{"compound": "Al6Ta5Ti", "space_group": "#10", "system": "at 12 GPa", "method": "DFT-PBE", "mean atomic volume [Å3/atom]": 15.6}
{"compound": "ordered Ta0.25Nb0.75N", "space_group": "#166", "method": "DFT-PBEsol", "electronic density of states near the Fermi level (within about 0.2 eV) [states/eV per atom]": 0.440}
{"compound": "ZnSiO3", "space_group": "#155", "method": "SevenNet-l3i5 (machine-learned potential)", "elastic stiffness constant C44 [GPa]": 75.37, "isotropic Poisson ratio (VRH)": 0.343, "longitudinal sound speed in the polycrystalline material [km/s]": 7.627, "transverse wave speed cT in a polycrystalline solid [km/s]": 3.727, "θD from the mean sound velocity [K]": 594.5}
{"compound": "ordered Sn0.5Ge0.5O2", "space_group": "#65", "system": "(001) in-plane biaxial strain of +1%", "method": "DFT-PBEsol", "mean atomic volume [Å3/atom]": 10.9}
{"compound": "NiPtCo2Fe2", "space_group": "#38", "system": "(001) in-plane biaxial strain of -1%", "method": "MACE-MPA-0 (machine-learned potential)", "mean atomic volume [Å3/atom]": 12.2}
{"compound": "Mo3N2", "space_group": "#160", "method": "DFT-PBE", "mean atomic volume [Å3/atom]": 11.3}
{"compound": "ordered Ta0.25Nb0.75Co2", "space_group": "#160", "system": "-0.8% uniaxial deformation along [0001]", "method": "SevenNet-l3i5 (machine-learned potential)", "mean atomic volume [Å3/atom]": 12.7}
{"compound": "Si2CN4", "space_group": "#41", "system": "(001) in-plane biaxial strain of +1%", "method": "DFT-PBE", "energy relative to the unstrained structure [meV/atom]": 3.354, "average in-plane normal stress (+ tensile, − compressive) [GPa]": 4.093}
{"compound": "NbZrSiGe", "space_group": "#25", "method": "r²SCAN+rVV10", "electronic density of states near the Fermi level (within about 0.2 eV) [states/eV per atom]": 0.458}
{"compound": "HfGe3O8", "space_group": "#71", "method": "DFT-r2SCAN", "theoretical density [g/cm³]": 7.129, "mean nearest-neighbor separation [Å]": 1.904, "cell length a [Å]": 5.949, "unit-cell parameter b [Å]": 6.331, "c [Å]": 6.485, "mean bond length between the Ge site and its 6 nearest neighbours [Å]": 1.915}
{"compound": "BaMnSb2", "space_group": "I4/mmm", "system": "+1.8% shear strain between [110] and [001]", "method": "SevenNet-l3i5 (machine-learned potential)", "remark": "not the ground state", "energy relative to the unstrained structure [meV/atom]": 0.512, "σ_shear [GPa]": 0.295}
{"compound": "AlYN2", "space_group": "#166", "method": "PET-OMAD-S (machine-learned potential)", "formation energy per atom [eV per atom]": -1.42}
{"compound": "PtSnSe4", "system": "ultrathin sheet", "method": "optB88-vdW", "electron affinity [eV]": 4.92}
{"compound": "BiSbSeTe2", "space_group": "#12", "system": "ordered C2/m structure with 67% unlike-atom pairs", "method": "PBE+D3", "total energy minus that of the C2/m configuration in which 56% of pairs are unlike [meV/atom]": 0.521}
{"compound": "NbN", "space_group": "Fm-3m", "method": "DFT-PBE", "electronic density of states near the Fermi level (within about 0.2 eV) [states/eV per atom]": 0.456, "mean Fermi speed [10⁵ m/s]": 8.639, "energy relative to the WC-type phase [meV/atom]": 174.3}
{"compound": "tetragonal perovskite TiBaO3", "system": "-1.2% uniaxial deformation along [001]", "method": "SevenNet-0+D3(BJ) (machine-learned potential)", "energy relative to the unstrained structure [meV/atom]": 0.480, "σ_uniaxial (tensile > 0) [GPa]": -0.998}
{"compound": "SnZnO2", "space_group": "#74", "method": "DFT-r2SCAN", "maximum distance from Sn to its first-shell neighbors [Å]": 2.216}
{"compound": "Ta2O5", "space_group": "#25", "system": "(001) in-plane biaxial strain of -3%", "method": "DFT-PBE", "calculated smallest valence-to-conduction band gap at the same k-point [eV]": 2.748, "observed": "unstrained Ta2O5 (Amm2): band gap 4.0 eV (powder, diffuse reflectance)"}
{"compound": "MgZnO2", "space_group": "I41/amd", "method": "PBEsol+D3", "calculated bandgap [eV]": 2.10, "observed": "Mg0.5Zn0.5O (alloy): band gap 4.5 eV (film, metastable solid solution)"}
{"compound": "WTi2VO8", "space_group": "C2/m", "system": "+1% biaxial strain in the (010) plane, other dimensions held", "method": "PW91", "magnetization M [Bohr magnetons per atom]": 0.23}
{"compound": "ZrCo2CaO6", "space_group": "#123", "method": "SevenNet-0 (machine-learned potential)", "lowest zone-center optical phonon frequency (negative if imaginary) [1/cm]": -238.1}
{"compound": "MoZr2HfC2N2", "space_group": "#8", "system": "(001) in-plane biaxial strain of +0.75%", "method": "DFT-r2SCAN", "electronic density of states near the Fermi level (within about 0.2 eV) [states/eV per atom]": 0.455, "energy relative to the unstrained structure [meV/atom]": 1.719, "average in-plane normal stress (+ tensile, − compressive) [GPa]": 3.041}
{"compound": "W2Ta3", "space_group": "Fmmm", "system": "-3% uniaxial strain along [100]", "method": "DFT-PBEsol", "calculated bandgap [eV]": 0.00}
{"compound": "SnSi5C4Ge2", "space_group": "#156", "method": "PET-OMAD-S (machine-learned potential)", "formation energy per atom [eV per atom]": 0.28}